orthorhombic Pd₄V₅W₃ in Imm2 by DFT-r2SCAN -> volume per atom 14.5 Å^3/atom
monoclinic C₃La₂W₂ in C2/m by SevenNet-l3i5 (machine-learned potential) -> volume per atom 17.3 Å^3/atom
rhombohedral Ag₂Cl₆LuNa in R3, at 6 GPa by MACE-MPA-0 (machine-learned potential) -> volume per atom 22.2 Å^3/atom
hexagonal Pt₇Ti in P6̄m2 by DFT-r2SCAN -> volume per atom 15.3 Å^3/atom
monoclinic AsBiP₄Sc₆ in C2/m by DFT-r2SCAN -> volume per atom 20.4 Å^3/atom
orthorhombic GeO₈Sn₃ in Immm, -0.8% biaxial strain in the (001) plane by DFT-r2SCAN -> volume per atom 11.3 Å^3/atom
cubic In₂OSr₆ in Fm3̄m, -1% uniaxial strain along [111] by DFT-HSE06 -> volume per atom 34.0 Å^3/atom
Cd2Zn3S3Se2 in R3m, +2.4% uniaxial strain along [0001] by Stillinger-Weber (force field) -> volume per atom 23.3 Å^3/atom
rhombohedral B₃Re in R3̄m by TM -> volume per atom 9.0 Å^3/atom
orthorhombic AsCa₂Cs₂P in Pmma by DFT-HSE06 -> volume per atom 36.2 Å^3/atom
monoclinic PtV₅ in C2/m by OFR2 -> volume per atom 13.3 Å^3/atom
orthorhombic Cu₂SiSrTe₄ in I222 by DFT-r2SCAN -> volume per atom 29.7 Å^3/atom
TiVPtS6 in Cm, -1% biaxial strain in the (010) plane by BEEF-vdW -> volume per atom 20.4 Å^3/atom
triclinic C₁₈H₁₂N₂Se₂ in P1̄ by r2SCAN+D3(BJ) (remark: doubtful: it relaxed to a cell whose proportions differ from the given one's by over 8%) -> volume per atom 10.7 Å^3/atom
MgZrRuRh in P-42m by DFT-PBEsol -> volume per atom 15.8 Å^3/atom
trigonal Ir₂O₆Sr in P3̄1m, +2.25% uniaxial strain along [0001] by MACE-MPA-0 (machine-learned potential) -> volume per atom 14.8 Å^3/atom
triclinic HInO in P1̄ by DFT (LDA) (remark: doubtful: it relaxed to a cell whose proportions differ from the given one's by over 8%) -> volume per atom 13.7 Å^3/atom
Ta3Cr5 in Cmmm, +3% uniaxial strain along [010] by PET-OMAD-S (machine-learned potential) -> volume per atom 13.7 Å^3/atom
monoclinic Ag₂CuO in C2/m by DFT-PBEsol -> volume per atom 13.3 Å^3/atom
rhombohedral Be₄Bi₃Na in R3̄m by DFT-r2SCAN -> volume per atom 21.9 Å^3/atom
monoclinic Ag₈In₃ in C2/m by DFT-PBEsol -> volume per atom 17.9 Å^3/atom
orthorhombic NbRe in Cmmm by DFT-PBEsol -> volume per atom 15.8 Å^3/atom
orthorhombic AlNZr₃ in Cmcm, +0.8% biaxial strain in the (010) plane by DFT-PBEsol -> volume per atom 17.2 Å^3/atom
vacancy-ordered double perovskite Cl₆Cs₂Te by DFT-PBEsol -> volume per atom 31.5 Å^3/atom; vs lab value: volume = 31.69 Å³/atom (diffraction)